We ran r2SCAN+U on Ni3ZrO5 (Cm) and found that its calculated band gap is 3.52 eV.
We ran r2SCAN on Ga2HfO5 (Pnnm) and found that its calculated band gap is 3.80 eV.
We ran r2SCAN on Mg7Mn4AlH24 (P-42m) and found that its calculated band gap is 0.22 eV.
Experimentally, RbF (Fm-3m) has a band gap of 10.3 eV (NaCl structure). We ran HSE06 on rock salt RbF and found that its calculated band gap is 7.74 eV.
We ran HSE06 on Rb2HfIrO6 (Fm-3m) and found that its calculated band gap is 0.84 eV.
We ran r2SCAN+U on MgMn2MoO6 (R3) and found that its calculated band gap is 1.35 eV.
We ran HSE06 on CuNiF8 (C2/m) and found that its calculated band gap is 0.00 eV.
When SrP2Se6 (C2/m) is calculated with r2SCAN, the calculated band gap is 0.92 eV.
Experimentally, Zn2PN3 (Cmc21) has a band gap of 3.8 eV (powder, 295 K, diffuse reflectance). We ran HSE06 on Zn2PN3 (Imm2) and found that its calculated band gap is 2.96 eV.
When CaBe5P4 (P63mc) is calculated with r2SCAN, the calculated band gap is 0.14 eV.
When Ca3NbO5 (P2_1/c) is calculated with r2SCAN, the calculated band gap is 1.23 eV.
We ran HSE06 on CaCl2F8 (C2/m) and found that its calculated band gap is 5.11 eV.
When MnRu2Al3 (P-3m1) is calculated with r2SCAN, the calculated band gap is 0.00 eV.
We ran r2SCAN+U on Cr5O9 (C2/c) and found that its calculated band gap is 0.00 eV.
When Ba2NiPdNH (Pmmm) is calculated with r2SCAN, the calculated band gap is 0.00 eV.
We ran r2SCAN on Cr3CAs (Cmcm) and found that its calculated band gap is 0.00 eV.
We ran r2SCAN+rVV10 on CrMnAsF (P2_1/m) and found that its calculated band gap is 0.00 eV.
We ran r2SCAN+rVV10 on PtIn2GeS5 (P3_2) and found that its calculated band gap is 0.68 eV.
We ran HSE06 on NaLi3Ca3B21AsF (P4/mmm) and found that its calculated band gap is 0.00 eV.
When Bi2Pa2NpHfO12 (C2/m) is calculated with HSE06, the calculated band gap is 3.44 eV.
When SiF4 (Pbcn) is calculated with HSE06, the calculated band gap is 10.31 eV.
We ran HSE06 on scheelite-type CaSeO4 and found that its calculated band gap is 5.78 eV.
We ran HSE06 on Ni4Co3V9B18N18Cl32 (Cm) and found that its calculated band gap is 2.28 eV.
When Ag0.5In0.5ZnS2 (alloy) is measured, the optical gap is 1.95 eV (solid solution of ZnS and AgInS2). We ran r2SCANh on AgZn2InS4 (P-3m1) and found that its calculated band gap is 0.94 eV.